Simulation summary

| Crystal | Space group | System | Method | Remark | Result | expt. |
|---|---|---|---|---|---|---|
| orthorhombic CrO4Ru (0 1 0) surface | Cmmm, orthorhombic | film thickness 9.6 Å | GGA-PBEsol | doubtful | workfunction 5.81 eV | - |
| orthorhombic MoNbSi2V | Cmmm, orthorhombic | - | LAK | - | electronic DOS in a window of about ±0.4 eV centered on the Fermi energy 0.623 states/eV per atom | - |
| orthorhombic ClSSc | Pmmn, orthorhombic | point defect Sn_Sc, 1-in-8 replacement | vdW-DF-cx | doubtful: it includes the strain energy of another functional's geometry | substitution energy E_sub 4.97 eV | - |
| HfZr3CN3 | P4mm | W substituting for Zr (next to 6 N), 1 in 12 | AM05 | - | electronic DOS in a window of about ±0.4 eV centered on the Fermi energy 0.303 states/eV per atom | - |
| 14H polytype of I2Pb | - | 2D slab, 2 monolayers | r2SCAN+rVV10+SOC | - | computed E_g^dir 1.968 eV | I2Pb (R-3m): band gap 2.98 eV (film, 1 layer, scanning tunnelling spectroscopy) |
| tetragonal NbRh8 (1 0 0) surface | I4/mmm, tetragonal | film thickness 8.1 Å | HISS | doubtful: it includes the strain energy of another functional's geometry | specific surface energy 2.69 J/m² | - |
| monoclinic Nb2RuTe4 | C2/m, monoclinic | - | HSE06 | - | electronic DOS in a window of about ±0.2 eV centered on the Fermi energy 0.277 states/eV per atom | - |
| orthorhombic Co5PtTaTi | Pmm2, orthorhombic | point defect Zr_Ta, 1-in-4 replacement | r2SCAN+SOC | - | electronic DOS in a window of about ±0.4 eV centered on the Fermi energy 0.862 states/eV per atom | - |
| monoclinic AlGa4In3Sb8 | Pm, monoclinic | neutral point defect Ga_In (site 2 of 3), 32-atom supercell | HISS+SOC | - | computed largest E_g near the Fermi energy 0.457 eV; computed E_LUMO − E_HOMO 0.457 eV | - |
| hexagonal Ag3ScZn2 | P63/mmc, hexagonal | point defect Zr_Sc, 1-in-6 replacement | r²SCAN | - | substitution energy E_sub 0.59 eV | - |
| rhombohedral Sc4SiZn3 (10-10) surface | R-3m, rhombohedral | film thickness 5.4 Å | HSE06 | - | computed band gap E_g 0.00 eV | - |
| orthorhombic Al2CuIr | Cmme, orthorhombic | - | GGA-PBEsol | - | electronic DOS in a window of about ±0.4 eV centered on the Fermi energy 0.088 states/eV per atom | - |
| orthorhombic Nb3Ru (0 1 0) surface | Cmcm, orthorhombic | film thickness 9.0 Å | mBEEF | doubtful: it includes the strain energy of another functional's geometry | specific surface energy 2.46 J/m² | - |
| monoclinic AsIn3P2 | C2, monoclinic | neutral point defect V_P (site 1 of 3), 36-atom supercell | r²SCAN | - | computed largest E_g near the Fermi energy 0.404 eV | - |
| Ba3MgTa2O9 | P-3m1 | Hf substituting for Ta, 1 in 6 | HSE06 | - | computed largest E_g near the Fermi energy 4.494 eV; computed E_LUMO − E_HOMO 0.281 eV; total spin magnetic moment of the cell 1 μ_B; maximum atom-resolved spin moment 0.221 μ_B | - |
| Nb2Se | - | film with its surfaces parallel to the (100) planes, roughly 14 angstroms thick | r²SCAN | - | electronic DOS in a window of about ±0.2 eV centered on the Fermi energy 0.465 states/eV per atom | - |